First-principles data

Formula & Symmetry & System & lab value & Functional & Remark & Result \\
\hline
rhombohedral Y$_2$Ni$_2$Se & R-3m & - & - & PBEsol & - & volume 19.6 Å³ per atom \\
(111) cubic RhNi$_3$ surface & Pm-3m & 6.2 Å slab & - & vdW-DF-cx & - & density of states within about 0.2 eV of the Fermi level 1.697 states/eV per atom; spin polarisation near the Fermi level -56.13 %; largest spin moment on one atom 0.836 μB \\
ScPtSn & P63mc & - & ScPtSn (P-62c): volume 19.13 Å³/atom (diffraction) & MACE-MPA-0 (machine-learned potential) & - & volume 21.0 Å³ per atom \\
K$_2$NaZnF$_6$ & - & (110)-oriented film, ~9 Å thick, outermost F replaced by Br & - & PBEsol & - & density of states within about 0.2 eV of the Fermi level 0.070 states/eV per atom \\
monoclinic Ba$_2$CN$_2$BrI & Cm & O replacing N (O$_{\mathrm{N}}$) (site 1 of 2), 1 of 8 replaced & - & sX-LDA & - & calculated widest gap near the Fermi level 4.191 eV; calculated gap between filled and empty levels 0.000 eV \\
SnPS3 & R-3 & sheet, 2 layers & - & HSEsol & - & ionization potential 6.16 eV \\
trigonal Sc$_3$HfSn$_2$C$_2$ & P3m1 & - & - & r²SCAN & - & lattice constant a 3.363 Å; lattice constant c 14.68 Å; density 6.640 g/cm³; mean distance to the nearest neighbour 2.490 Å; shortest distance between two atoms 2.260 Å \\
(100) β-MoGe$_2$ surface & I4/mmm & 6.6 Å slab & - & HSE06 & - & density of states within about 0.2 eV of the Fermi level 0.595 states/eV per atom \\
(11-20) hexagonal MnCuGa surface & P-6m2 & 4.1 Å slab & - & PET-OMat-S (machine-learned potential) & - & surface energy 1.26 J/m² \\
MgNi2In & - & (10-10) film, about 11 Å thick (on the ordered crystal's own axes) & - & HSE06 & - & work function 4.36 eV \\
Ba3CaRh2O9 & P-3m1 & Ni substituting for Rh, 1 in 4 & - & PBEsol & - & substitution energy 1.09 eV \\
(100) orthorhombic Mg$_3$S$_2$Se surface & Immm & 9.3 Å slab & - & PBEsol & - & electron affinity 3.72 eV \\
tetragonal MgHfZrZn & P4mm & - & - & PBEsol & - & density of states within about 0.2 eV of the Fermi level 0.719 states/eV per atom; mean Fermi velocity 3.554 10⁵ m/s; shear modulus (Hill average) 43.31 GPa; Young's modulus (Hill average) 110.4 GPa; elastic constant C11 139.1 GPa; elastic constant C12 35.97 GPa \\
ZrPtS3Se & P3m1 & Cl substituting for S (site 3 of 3), 1 in 12 & - & rev-vdW-DF2 & - & substitution energy -0.26 eV \\
tetragonal TiAu$_2$ & I4/mmm & Ta replacing Ti (Ta$_{\mathrm{Ti}}$), 1 of 9 replaced & - & rMS-RPBEl & doubtful: it includes the strain energy of another functional's geometry & substitution energy 1.35 eV \\
(010) orthorhombic PdNi$_2$B surface & Cmcm & 8.3 Å slab & - & r²SCAN & - & surface energy 1.92 J/m² \\